Simulation summary

compound; symmetry; case; experimental value; functional; calculated energy band gap [eV]
C; Fd-3m; -0.8% biaxial strain in the (001) plane; unstrained C (diamond, Fd-3m): band gap 5.47 eV; PBEsol; 3.93